We ran HSE06 on the zinc titanium fluoride ZnTiF6 (No. 225) (at 8 GPa) and found that its theoretical Eg (direct) is 6.614 eV.
We ran r²SCAN on Ag2FeCuP2O8 (P-4) (+1.5% uniaxial strain along [001]) and found that its total magnetic moment per atom is 0.36 μB/atom.
We ran Hartree-Fock on the aluminum tantalum niobium oxide Al4Ta3NbO16 (No. 5) and found that its theoretical band-gap energy is 13.45 eV.
When AuO6Sb3 (No. 10) (at 15 GPa) is calculated with r²SCAN, the orientationally averaged effective hole mass (harmonic average) is 1.541 m0.
We ran HSEsol on a free-standing 2D crystal of C3NH5Br and found that its theoretical band-gap energy is 5.24 eV.
When Pt2SSeTe2 (No. 160) is calculated with r2SCAN+rVV10, the volume is 22.7 A^3/atom.
When Rh2Pd7 intermetallic (No. 69) is calculated with SevenNet-l3i5 (machine-learned potential) (remark: without LO-TO splitting), the highest-frequency Γ mode without LO–TO splitting is 178 cm-1.
We ran TPSS on Ag3Au3Sn2 intermetallic (No. 160) (remark: doubtful: it includes the strain energy of another functional's geometry) and found that its E_form is -0.08 eV atom⁻¹.
When Cu2NiSn intermetallic (No. 123) (-1.5% uniaxial strain along [110]) is calculated with r²SCAN, the a-axis length is 3.676 Å, the lattice parameter c is 3.956 Å, the density is 9.457 g cm⁻³, the average nearest-neighbor distance ⟨dNN⟩ is 2.578 Å, the smallest first-neighbour distance of nickel is 2.578 Å and the maximum first-shell bond length around nickel is 2.700 Å.
When Re2IrNi3Ga2 intermetallic (No. 115) is calculated with LDA, the DOS within ~0.2 eV of EF is 0.950 states/eV per atom, the VRH shear modulus G is 69.31 GPa, the E_Hill is 191.8 GPa, the elastic constant C11 is 318.7 GPa, the elastic constant C12 is 268.1 GPa and the elastic constant C13 is 238.7 GPa.
When the tin niobium nitride Sn3NbN (No. 221) is calculated with PBEsol+DMFT, the maximum PM-phase persistent d-shell moment is 0.316 μB, the max. instantaneous d moment is 1.804 μB and the quasiparticle mass enhancement is 1.158.
We ran TM on S3Te5Zr4 (No. 8) (remark: doubtful: it includes the strain energy of another functional's geometry) and found that its E_form is -1.19 eV atom⁻¹.
When α-cristobalite SiO2 (P41212) is calculated with rMS-RPBEl, the volume is 15.8 A^3/atom. Experimentally, it has a volume of 14.11 Å³/atom (10 K, diffraction).
When the zinc nickel sulfide ZnNi3S4 (No. 215) is calculated with r²SCAN, the volume is 16.6 A^3/atom.
When Ge4SeTe3 (No. 6) is calculated with rev-vdW-DF2 (remark: doubtful: the cells may differ in a second way, such as a distortion that only some of them made, so their differences needn't come from the stated change), the average electron effective mass is 0.23 m0.
We ran SevenNet-0 (machine-learned potential) on Pd7Cu intermetallic (No. 225) (remark: without LO-TO splitting) and found that its highest-frequency Γ mode without LO–TO splitting is 183 cm-1.
We ran r2SCAN+SOC on the platinum gallium germanide Pt6GaGe (No. 121) (-0.8% biaxial strain in the (001) plane) and found that its DOS within ~0.2 eV of EF is 0.559 states/eV per atom.
When Ag2Cu7 intermetallic (No. 71) is calculated with PBEsol, the E_form is 0.05 eV atom⁻¹.
We ran r²SCAN on the scandium tantalum carbide ScTaC2 (No. 59) (-1% uniaxial strain along [100]) and found that its DOS within ~0.2 eV of EF is 0.117 states/eV per atom, its strain energy is 1.718 meV per atom and its uniaxial stress (tension positive) is -4.636 GPa.
We ran HSE06 on the rhenium silicide Re3Si (No. 223) and found that its DOS within ~0.2 eV of EF is 0.718 states/eV per atom.
When Rb2MgF2I2 (I4/mmm) is calculated with PBEsol (remark: doubtful), the orientationally averaged effective hole mass (harmonic average) is 0.874 m0.
We ran r²SCAN on Ni2SeTeY7 (No. 44) (+1% uniaxial strain along [001]) and found that its maximum first-shell bond length around selenium is 3.238 Å and its mean ε_trans is -0.269 %.
When the iron indium oxide Fe2InO (No. 141) is calculated with r²SCAN (remark: not the ground state), the theoretical band-gap energy is 0.00 eV.
When Cd4S2SeTe (No. 156) is calculated with LDA (remark: doubtful: it includes the strain energy of another functional's geometry), the E_form is -0.52 eV atom⁻¹.